Calculated properties

PBE run on L12 Ni3Ge [Pm-3m] finished: average v_F = 1.592 10⁵ m/s, ħω_p (directional average) = 1.711 eV, mean ρ_0 × λ over crystal directions = 26.52 10⁻¹⁶ Ω m²
PBE run on B2 cobalt monoaluminide [Pm3̄m, cubic] (remark: doubtful) finished: average v_F = 2.776 10⁵ m/s
LDA run on tetragonal indium monoantimonide [P4/nmm, tetragonal], at the lattice parameters of InBi finished: average v_F = 5.784 10⁵ m/s
rSCAN run on CuSiSb2 [P4/mmm], at 2 GPa (remark: doubtful) finished: average v_F = 10.51 10⁵ m/s
r²SCAN run on trigonal ordered W₀.₅Mo₀.₅N [P3m1, trigonal] (remark: doubtful) finished: average v_F = 3.654 10⁵ m/s
LDA run on B2 IrAl [Pm-3m], at 2 GPa finished: average v_F = 4.748 10⁵ m/s
LDA run on tetragonal CsCeO₂ [P4/mmm, tetragonal], uniaxial [001] strain of +2%, laterally clamped finished: average v_F = 1.115 10⁵ m/s, maximum atom-resolved spin moment = 0.205 μB, E(ε) − E(0) = 1.003 meV/atom, σ (uniaxial, tension positive) = 0.898 GPa
r²SCAN run on half-Heusler ErNiSb [F4̄3m, cubic], biaxially strained by -0.75% in the (001) plane finished: average v_F = 1.182 10⁵ m/s, maximum atom-resolved spin moment = 2.887 μB
PBEsol run on MnTe [P63/mmc], +2% uniaxial strain along [11-20], other dimensions held (remark: not the ground state) finished: average v_F = 3.446 10⁵ m/s, maximum atom-resolved spin moment = 3.562 μB, E(ε) − E(0) = 1.709 meV/atom, σ (uniaxial, tension positive) = 1.515 GPa [measured: MnTe (P63/mmc): ordered moment = 4.62 μB (for Mn, at 2 K, by neutron diffraction, on a single crystal)]
LDA (VWN) run on hcp Ag [P63/mmc], -3% biaxial strain in the (0001) plane, other dimensions held finished: average v_F = 13.14 10⁵ m/s
PBEsol run on SiNi3 [Pm-3m] finished: average v_F = 1.677 10⁵ m/s, ħω_p (directional average) = 1.828 eV, mean ρ_0 × λ over crystal directions = 24.66 10⁻¹⁶ Ω m²
PBEsol run on cubic TiTaRu₂ [Fm3̄m, cubic], at the lattice parameters of TiTaMo₂ finished: average v_F = 3.047 10⁵ m/s
PW91 run on hexagonal hafnium(III) nitride [P6₃/mmc, hexagonal], biaxially strained by +0.5% in the (0001) plane (remark: doubtful) finished: average v_F = 4.749 10⁵ m/s
PBE run on CoAl3 [Pm-3m], +3% uniaxial strain along [111] (remark: doubtful) finished: average v_F = 5.406 10⁵ m/s
r²SCAN run on HfRuN2 [P-6m2] (remark: doubtful) finished: average v_F = 3.081 10⁵ m/s
PBE run on rock-salt CdTe [Fm-3m] finished: average v_F = 5.389 10⁵ m/s, Voigt–Reuss–Hill shear modulus = 18.74 GPa, E_VRH = 49.66 GPa, elastic stiffness constant C11 = 83.96 GPa, elastic stiffness constant C12 = 28.78 GPa, elastic stiffness constant C44 = 14.41 GPa [measured: CdTe (F-43m): shear modulus = 14 GPa (polycrystal, 298 K); CdTe (zincblende, F-43m): Young's modulus = 37 GPa]
r²SCAN run on B2 TiPt (remark: doubtful) finished: average v_F = 4.055 10⁵ m/s
RPBE+D3 run on InBi [Pmmn] (remark: doubtful) finished: average v_F = 10.12 10⁵ m/s
PBE run on tetragonal ordered Ta₀.₅Nb₀.₅Ru [P4/mmm, tetragonal], (100) biaxial strain, ε_∥ = +3%, ε_⊥ = 0 (remark: doubtful) finished: average v_F = 3.785 10⁵ m/s
AM05 run on orthorhombic nickel trialuminide [Cmmm, orthorhombic] (remark: doubtful) finished: average v_F = 6.447 10⁵ m/s
PBE run on rhombohedral nickel monoaluminide [R3̄m, rhombohedral] (remark: doubtful) finished: average v_F = 4.053 10⁵ m/s
PBEsol run on hexagonal zirconium(III) nitride [P6₃/mmc, hexagonal], biaxially strained by +0.8% in the (0001) plane (remark: doubtful) finished: average v_F = 4.706 10⁵ m/s
MS2 run on hexagonal PdBi [P6₃/mmc, hexagonal] (remark: doubtful) finished: average v_F = 8.694 10⁵ m/s
rSCAN run on HfC [P63/mmc] (remark: doubtful) finished: average v_F = 4.956 10⁵ m/s
rev-vdW-DF2 run on trigonal Ag₂AuAl [P3m1, trigonal], P = 2.5 GPa (remark: doubtful) finished: average v_F = 11.06 10⁵ m/s
PBEsol run on orthorhombic HfWSbP [Imm2, orthorhombic], biaxially strained by +2.4% in the (001) plane (remark: doubtful) finished: average v_F = 3.538 10⁵ m/s
LDA run on PbSnBi2 [P-6m2] finished: average v_F = 7.172 10⁵ m/s
r²SCAN run on cubic CoFe [Pm3̄m, cubic], P = 6 GPa (remark: doubtful) finished: average v_F = 5.899 10⁵ m/s
PBEsol run on orthorhombic TiVSi₂ [Cmmm, orthorhombic] (remark: doubtful) finished: average v_F = 3.316 10⁵ m/s
PBEsol run on hexagonal manganous sulfide [P6₃/mmc, hexagonal] (remark: not the ground state; doubtful) finished: average v_F = 3.681 10⁵ m/s
PBE run on face-centered cubic wolfram finished: average v_F = 4.628 10⁵ m/s
r²SCAN run on cubic YHg [Pm3̄m, cubic] finished: average v_F = 5.057 10⁵ m/s